When a (10-10)-oriented 2H delafossite CuCoO2 surface (NM calculation) is calculated with r²SCAN+U, the surface formation energy is 1.43 J/m2.
We ran r²SCAN+U on W7PoO24 (P1) and found that its mean atomic volume is 13.2 Å³ per atom.
We ran DFT-r2SCAN on delta′-dititanium nitride (I4_1/amd) and found that its formation energy per atom is -1.44 eV atom⁻¹. As measured, Ti2N (P42/mnm) has a formation enthalpy of -397.4 kJ/mol, or -1.373 eV/atom (handbook value quoted as experimental).
When RuTa4Te4 (C2/c) is calculated with DFT-r2SCAN, the magnetic moment per atom is 0.00 μ_B/atom.
We ran r²SCAN+U+rVV10 on wolframite-type nickel(II) molybdate and found that its largest atom-resolved magnetic moment is 1.68 Bohr magnetons, its net magnetization is 0.00 T and its energy gain of the FM state over the most stable alternative spin configuration is -11 meV per magnetic atom. Experimentally, NiMoO4 (C2/m) has an ordered moment of 1.45 μB (for Ni, 1.5 K, neutron powder diffraction).
When CuZn10GaS12 (P31m) is calculated with r²SCANh, the density is 4.15 g/cm^3.
When Mg3SnMo6O16 (R-3m) is calculated with DFT-r2SCAN, the mean atomic volume is 12.3 Å³ per atom.
When Ti5CoSb2 (I4/mcm) is calculated with DFT-r2SCAN, the mean atomic volume is 17.3 Å³ per atom.
We ran r²SCAN+U on TiV9O25 (P2_1/m) and found that its bulk modulus is 81 GPa.
When ZnV7O17 (P-1) is calculated with r²SCAN+U (remark: the magnetic order is undecided), the largest atom-resolved magnetic moment is 0.70 Bohr magnetons, the net magnetization is 0.10 T and the energy gain of the FM state over the most stable alternative spin configuration is 0.0 meV per magnetic atom.
We ran DFT-r2SCAN on TaW2Mo (C2/m) and found that its mean atomic volume is 16.3 Å³ per atom.
We ran DFT-r2SCAN on Hf13Ta2WC9N7 (P4/mmm) and found that its shear modulus of elasticity is 186 GPa and its Young's modulus is 455 GPa.
When Ag2HgGeSeS3 (Cm) is calculated with DFT-HSE06, the magnetic moment per atom is 0.00 μ_B/atom.
We ran DFT-PBEsol on TaNbRe2 (Fm-3m) and found that its mean atomic volume is 15.9 Å³ per atom.
We ran r²SCAN+rVV10 on RbYO2 (R-3m) and found that its bulk modulus is 91 GPa.
We ran DFT-PBEsol on CoGaAs (R-3m) and found that its shear modulus of elasticity is 29 GPa and its Young's modulus is 82 GPa.
We ran DFT-r2SCAN on CaLaN3 (P4/nmm) and found that its magnetic moment per atom is 0.00 μ_B/atom.
When NiGa2S4 (P-3m1) is calculated with r²SCAN+rVV10, the density is 3.99 g/cm^3 and the formation energy ΔE_cp relative to the most competing phases is -21 meV atom⁻¹.
When U6Co (I4/mcm) is calculated with DFT-r2SCAN, the formation energy per atom is 0.00 eV atom⁻¹.
When the (110) surface of V5B6 (I41/amd) is calculated with DFT-r2SCAN, the surface formation energy is 3.39 J/m2.
We ran DFT-r2SCAN on W8ReAl2Si6 (I4mm) and found that its bulk modulus is 252 GPa.
We ran r²SCAN+rVV10 on SrCaMgGeSiO7 (P21) and found that its formation energy per atom is -2.96 eV atom⁻¹.
When TlV3O8 (P2_1/m) is calculated with DFT-HSE06, the calculated band gap E_g is 2.62 eV.
When La2ThV2N6 (I4/mmm) is calculated with DFT-r2SCAN, the density is 7.73 g/cm^3, the formation energy ΔE_cp relative to the most competing phases is -32 meV atom⁻¹, the crystal binding energy relative to isolated atoms is 6.32 eV atom⁻¹ and the density of states at the Fermi level is 0.38 per eV per atom.
We ran DFT-r2SCAN on a (100)-oriented Cu3Mg5CoO9 surface (P-1) (remark: may be polar) and found that its surface formation energy is 1.39 J/m2.
When the (001) face of CuFe2O4 (cupric ferrite) (P4_122) is calculated with the study of adsorption in HSE06 (starting from r²SCAN's structures), the O adsorption energy (HSE06) is 2.83 eV, the ΔE_ads(OH) at the HSE06 level is 0.82 eV and the HSE06 adsorption energy of O relative to that of OH is 2.01 eV.
When BaLa2NiO5 (I4/mcm) (ion: O, by: vacancy, directions: 3) is calculated with a learned potential (on structures that it relaxed and DFT didn't), the O vacancy migration barrier for 3D diffusion (machine-learning potential) is 0.94 eV.
When W6B4N13 (P-6) is calculated with DFT-r2SCAN, the density is 8.93 g/cm^3, the formation energy ΔE_cp relative to the most competing phases is 242 meV atom⁻¹, the crystal binding energy relative to isolated atoms is 6.47 eV atom⁻¹ and the density of states at the Fermi level is 0.22 per eV per atom.
We ran DFT-r2SCAN on Ni3CoO6 (Pc) and found that its mean atomic volume is 8.8 Å³ per atom.
When LaAgOTe (P4/nmm) is calculated with DFT-r2SCAN, the shear modulus of elasticity is 33 GPa and the Young's modulus is 85 GPa.
When a (001)-oriented TiTaV2O9I surface (P4/n) (slab: large) is calculated with the study of adsorption in HSE06+D4 (starting from r²SCAN+rVV10's structures), the HSE06+D4 adsorption energy of hydrogen is -0.57 eV.
When a (10-1)-oriented GaHf6N3 surface (P2_1/m) is calculated with DFT-r2SCAN, the surface formation energy is 1.96 J/m2.